At the PET-OMAD-S (machine-learned potential) level, SrMg₂Rh in Cmcm, No. 63 shows a lowest zone-center optical phonon frequency (negative if imaginary) of 66.01 cm^-1.
At the r²SCAN level, CaPtPdGa₂(100) surface in P4/nmm, No. 129 (slab thickness = 8.2 Å) shows a near-Fermi-level density of states (DOS, window half-width ≈ 0.2 eV) of 0.418 states/eV per atom.
According to r²SCAN, a neutral Cd antisite on the Te site (next to 3 Cd and 3 Pb) in Pb₂CdSnTe₄ in R3m, No. 160 (32-atom supercell) has an average outward displacement of the defect's nearest neighbors of -0.016 angstrom and a maximum atomic displacement in the host lattice of 0.283 angstrom.
At the PET-OMAD-S (machine-learned potential) level, Sr₃Au₄Al₂ in C2/m, No. 12 shows a G_Hill of 19.33 GPa, a Young's modulus (Voigt–Reuss–Hill average) of 51.92 GPa, a ν_VRH of 0.343, a longitudinal acoustic velocity (polycrystalline average) of 3.088 km/s, a transverse wave speed cT in a polycrystalline solid of 1.510 km/s and an elastic-constant Debye temperature TD of 174.9 K.
At the MS1 level, a (100) slab of CsVS₃ (~10 Å thick, indexed on the ordered crystal's axes) (remark: doubtful) shows a work function φ of 4.11 eV.
At the revM11 level, a Sb-on-Se substitution (site 1 of 3) in W₂SSe₃ in Pmm2, No. 25 (1 out of 12) (remark: doubtful) shows a cell spin magnetic moment of 0.500 Bohr magnetons and a largest atomic spin magnetic moment of 0.118 Bohr magnetons.
According to mTASK, a Te-on-Se substitution (site 1 of 6) in Cd₄GeSe₆ in Cc, No. 9 (1 out of 24) has a computed widest band gap in the vicinity of the Fermi level of 2.070 eV and a computed occupied-unoccupied gap of 2.070 eV. Experimentally, undoped Cd4GeSe6 (Cc) has a band gap of 1.77 eV (single crystal, direct, photocurrent quantum yield spectra).
At the r²SCAN+rVV10 level, K₂MnCl₄Br₂(101) surface in I4/mmm, No. 139 (slab thickness = 17.0 Å) shows a computed energy band gap of 1.00 eV.
According to vdW-DF-cx, Ti₃Nb(010) surface in Amm2, No. 38 (slab thickness = 4.7 Å) has a near-Fermi-level density of states (DOS, window half-width ≈ 0.2 eV) of 1.681 states/eV per atom.
According to vdW-DF3-opt1, Li substituting for Pd (5-fold site) in Ca2RhPd3Ge4 in P-4m2 (8.33% Li) has a near-Fermi-level density of states (DOS, window half-width ≈ 0.4 eV) of 0.441 states/eV per atom.
According to MN15-L, an In-on-Mg substitution in MgPtO₃ in R3c, No. 161 (1 out of 8) (remark: doubtful: the moment doesn't fit the electron count, so bands are partly filled on this k-mesh) has a reflectance R at λ = 589 nm of 28.96 %, a refractive index at 589 nm of 3.323, a 589 nm extinction coefficient of 0.154, a refractive index at 193 nm of 1.153 and a 193 nm extinction coefficient of 1.454.
At the HSE level, a La-on-Ba substitution (site 3 of 3) in Ba₃Y₄O₉ in R3, No. 146 (x_La = 16.7%) shows a unit-cell parameter a of 6.049 angstrom, a c-axis lattice parameter of 25.50 angstrom, a mean distance between the dopant and its 3 nearest neighbours of 2.377 angstrom and a relative change in volume per atom of -0.728 %.
At the GGA-PBEsol level, a Fe-on-Co substitution in RhCo₃ in P6₃/mmc, No. 194 (1 out of 18) shows a unit-cell parameter a of 5.076 angstrom, a c-axis lattice parameter of 4.065 angstrom, a mean distance between the dopant and its 12 nearest neighbours of 2.525 angstrom and a relative change in volume per atom of 0.187 %.
At the GGA-PBEsol level, wurtzite aluminum arsenide(112̄0) surface (slab thickness = 14.0 Å) shows a computed energy band gap of 1.33 eV. When bulk AlAs (zinc blende, F-43m) is measured, the band gap is 2.2 eV (300 K).
According to PET-MAD-S 1.6 (machine-learned potential), the (100) surface of YInV2O8 in I-4m2 (10.5 Å film) has a surface energy per unit area of 0.59 J/m².
According to HSE12s, ZrTiPt₂Si₂(112̄0) surface in R3m, No. 160 (slab thickness = 8.4 Å) (remark: doubtful: it includes the strain energy of another functional's geometry) has a surface energy per unit area of 2.27 J/m².
According to r²SCAN+SOC, Ge substituting for In in SrLa2InN in P2/m (1 in 6) has an energy of substitution of -0.27 eV.
According to HSE, the neutral Cu interstitial in LaMnSbO₆ in P312, No. 149 (27-atom supercell) (remark: doubtful: the run may have ended in a false, metastable or unconverged electronic or spin state) has a computed widest band gap in the vicinity of the Fermi level of 1.029 eV, a computed occupied-unoccupied gap of 1.029 eV, a cell spin magnetic moment of 8 Bohr magnetons and a largest atomic spin magnetic moment of 2.771 Bohr magnetons.
According to LDA, a Zr-on-Pu substitution in PuIr₂ in Fd3̄m, No. 227 (1 out of 8) (remark: doubtful: it includes the strain energy of another functional's geometry) has an energy of substitution of -0.03 eV.
At the HSE level, Mo substituting for W (site 1 of 2) in W3O8 in P2/c (1 in 12) shows a near-Fermi-level density of states (DOS, window half-width ≈ 0.4 eV) of 0.025 states/eV per atom, a degree of spin polarisation around EF of 75.28 %, a cell spin magnetic moment of 2 Bohr magnetons and a largest atomic spin magnetic moment of 1.769 Bohr magnetons.
According to HSE, Ca11LaAg8Ga4 in I4/mmm has a near-Fermi-level density of states (DOS, window half-width ≈ 0.4 eV) of 0.544 states/eV per atom.
At the PET-OMAD-S (machine-learned potential) level, SrAg₂GaSn in Imm2, No. 44 shows a volume of 22.7 Å3/atom.
According to GGA-PBEsol, the (100) surface of Si2CSn in Fmm2 (16.5 Å film) has an electron affinity (EA) of 4.15 eV.
According to BEEF-vdW, a two-dimensional (2D) nanosheet of In₈TeS₂Se₅ in Pm, No. 6 (number of layers: 2) (remark: doubtful) has a valence band maximum below the vacuum level of 5.77 eV.
According to GGA-PBEsol, Cu₇Al(112̄0) surface in R3̄m, No. 166 (slab thickness = 5.2 Å) has a surface energy per unit area of 1.71 J/m².
At the GGA-PBEsol level, Sr₂La₂O₅ in Cmce, No. 64 shows a volume of 15.5 Å3/atom.
At the rSCAN level, Sr3In3SnGe2H3 in R3 shows an orientationally averaged effective hole mass (harmonic average) of 0.131 m_e.
According to GGA-PBEsol, bismuth dioxide (BiO₂) in C2/c, No. 15 has a volume of 14.1 Å3/atom. When it is measured, the volume is 13.98 Å³/atom (diffraction).
According to r²SCAN, a neutral K vacancy defect (site 1 of 2) in K₃Nb₂BiO₉ in P3̄m1, No. 164 (30-atom supercell) has a cell spin magnetic moment of 0.992 Bohr magnetons and a largest atomic spin magnetic moment of 0.098 Bohr magnetons.
According to SOGGA, a neutral Al vacancy defect (next to 8 Al, 2 Mo and 2 Ta) in TaNbMoAl₉ in Fmm2, No. 42 (36-atom supercell) has a near-Fermi-level density of states (DOS, window half-width ≈ 0.4 eV) of 0.218 states/eV per atom.
At the LDA (VWN) level, MgCdZr6 in Cmmm shows a near-Fermi-level density of states (DOS, window half-width ≈ 0.4 eV) of 1.021 states/eV per atom.
According to r²SCAN+rVV10, Pt₄Ni₂GeSi₂ in Pm, No. 6 has a near-Fermi-level density of states (DOS, window half-width ≈ 0.4 eV) of 0.257 states/eV per atom.